Simulation summary

Q: What does LDA+U give for Pb2ZrTiO6 [Pmm2]?
A: The calculated lowest direct bandgap is 2.674 eV.

Task: estimate the PBEsol result for Mn2SrAs2 [#164] (ferromagnetic).
Answer: net spin moment 0.9 μB per atom

Q: What does HSE06@PBE give for Al2GaIn2P5 [#8] (-3% (010) biaxial strain)?
A: The calculated energy band gap is 1.9 eV.

Task: estimate the PBEsol result for TaWCo6 [P4/mmm] (-3.6% uniaxial strain along [110]).
Answer: calculated energy band gap 0.0 eV

Q: What does PBE give for MgZn3O4 [Pm] (at 2 GPa)?
A: The unit cell dimension a is 5.239 Å, the b is 3.281 Å, the cell length c is 5.656 Å, the calculated density is 4.857 g/cm3, the average nearest-neighbor distance is 1.984 Å and the shortest O nearest-neighbour distance is 1.970 Å.

Q: What does PBEsol give for ZnCd2MgS4 [#6]?
A: The electron effective mass m* is 0.17 m_0.

Task: estimate the PBEsol result for AlGa2As3 [#44] (+1% (001) biaxial strain).
Answer: lowest zone-centre optic mode frequency (negative when imaginary) 74.56 cm^-1

Task: estimate the HSE06 result for an atomically thin sheet of MoWSe4.
Answer: calculated lowest direct bandgap 2.165 eV

As measured, S (Fddd) has a volume of 25.76 Å³/atom (298 K, diffraction).
Q: What does LDA give for S [#166]?
A: The average volume per atom is 16 Å^3/atom.

Task: estimate the PBEsol result for Ga2InP2Sb [#44].
Answer: E_f -0.2 eV/atom

Task: estimate the rev-vdW-DF2 result for ZrSe3 [#11] (uniaxially strained by +1.5% along [100]).
Answer: strain energy 1.319 meV atom⁻¹ and uniaxial stress σ (positive in tension) 1.295 GPa

As measured, WO3 (P4/nmm) has a volume of 13.83 Å³/atom (diffraction).
Q: What does PBE give for alpha-WO3 [#129]?
A: The average volume per atom is 14 Å^3/atom.

Q: What does r2SCAN give for HfBaGe2Cl [#9] (uniaxially strained by +2.4% along [100])?
A: The unit cell dimension a is 16.80 Å, the b is 5.365 Å, the cell length c is 6.117 Å, the calculated density is 6.131 g/cm3, the average nearest-neighbor distance is 2.710 Å and the shortest Cl nearest-neighbour distance is 2.642 Å.

Q: What does PBEsol give for Co2TaTi [#25]?
A: The DOS within ~0.2 eV of EF is 0.971 states/eV per atom and the Fermi-surface average of vF is 2.616 10⁵ m/s.

Task: estimate the r2SCAN result for an atomically thin sheet of MoWTe4 (remark: without LO-TO splitting).
Answer: maximum zone-center phonon frequency (no LO-TO splitting) 284 cm^-1

Q: What does MS2 give for Ru11Mo [Pmm2] (+2% uniaxial strain along [100])?
A: The DOS within ~0.4 eV of EF is 0.799 states/eV per atom, the strain energy is 8.061 meV atom⁻¹ and the uniaxial stress σ (positive in tension) is 9.322 GPa.